{"formula": "ZrSi2-type HfGe2", "case": "(001) plane strained biaxially by +0.75%", "xc": "PBEsol", "lowest optical phonon frequency at Γ (imaginary shown as negative) [cm-1]": 77.31}
{"formula": "Ag3Tl2BiO6", "sg": "C2/m", "case": "+0.8% biaxial strain in the (100) plane", "xc": "PBEsol", "lowest optical phonon frequency at Γ (imaginary shown as negative) [cm-1]": 10.19}
{"formula": "TaW5", "sg": "Cmmm", "case": "-3.6% uniaxial strain along [001]", "xc": "PBEsol", "lowest optical phonon frequency at Γ (imaginary shown as negative) [cm-1]": 143.5}
{"formula": "MgYSn2", "sg": "P4/mmm", "case": "+1.5% shear strain between [001] and [110]", "xc": "HSE06", "lowest optical phonon frequency at Γ (imaginary shown as negative) [cm-1]": 84.91}
{"formula": "chalcopyrite GaAgS2", "sg": "I-42d", "observed": "electronic permittivity 5.7 (chalcopyrite), refractive index 2.4 (chalcopyrite, mid-infrared)", "xc": "r²SCAN", "lowest optical phonon frequency at Γ (imaginary shown as negative) [cm-1]": 34.43, "⟨ε_∞⟩": 6.242, "zero-frequency electronic refractive index (directional average)": 2.498}
{"formula": "RhCo2Y2Ge", "sg": "C2/m", "xc": "r²SCAN", "lowest optical phonon frequency at Γ (imaginary shown as negative) [cm-1]": 69.56}
{"formula": "Al2PSb", "sg": "R3m", "case": "-4.5% biaxial strain in the (10-10) plane", "xc": "r²SCAN", "lowest optical phonon frequency at Γ (imaginary shown as negative) [cm-1]": 63.14, "directionally averaged lattice thermal conductivity κ_L at 300 K [W m-1 K-1]": 36.14, "basal-plane (⊥ c) lattice thermal conductivity at T = 300 K [W m-1 K-1]": 39.61, "c-axis κ_lat at 300 K [W m-1 K-1]": 29.20, "directionally averaged lattice thermal conductivity at 300 K without isotope scattering [W m-1 K-1]": 36.85}
{"formula": "ramsdellite-type TiO2", "case": "(100) plane strained biaxially by +2.4%", "observed": "unstrained TiO2 (anatase, I41/amd): refractive index 2.5 (visible light, approximate average value); unstrained TiO2 (rutile, P42/mnm): electronic permittivity 7.33 (low temperature)", "xc": "PBEsol", "lowest optical phonon frequency at Γ (imaginary shown as negative) [cm-1]": 46.31, "⟨ε_∞⟩": 6.291, "zero-frequency electronic refractive index (directional average)": 2.508}
{"formula": "CuNiZr4", "sg": "P4/mmm", "xc": "EAM (force field)", "lowest optical phonon frequency at Γ (imaginary shown as negative) [cm-1]": 90.76}
{"formula": "In2TlCsBr4", "sg": "P2/m", "xc": "PBEsol", "lowest optical phonon frequency at Γ (imaginary shown as negative) [cm-1]": -32.10, "⟨ε_∞⟩": 4.764, "zero-frequency electronic refractive index (directional average)": 2.183}
{"formula": "InN", "sg": "R3m", "observed": "InN (P63mc): thermal conductivity 1.2 W/(cm K), thermal conductivity 120 W/(m K) (295 K)", "xc": "PBEsol", "lowest optical phonon frequency at Γ (imaginary shown as negative) [cm-1]": 52.42, "directionally averaged lattice thermal conductivity κ_L at 300 K [W m-1 K-1]": 78.50, "basal-plane (⊥ c) lattice thermal conductivity at T = 300 K [W m-1 K-1]": 84.36, "directionally averaged lattice thermal conductivity at 300 K without isotope scattering [W m-1 K-1]": 79.45}
{"formula": "TiGeSi2O8", "sg": "Immm", "case": "(001) plane strained biaxially by +1.6%", "xc": "r²SCAN+D3(BJ)", "lowest optical phonon frequency at Γ (imaginary shown as negative) [cm-1]": 127.8, "⟨ε_∞⟩": 4.430, "zero-frequency electronic refractive index (directional average)": 2.105}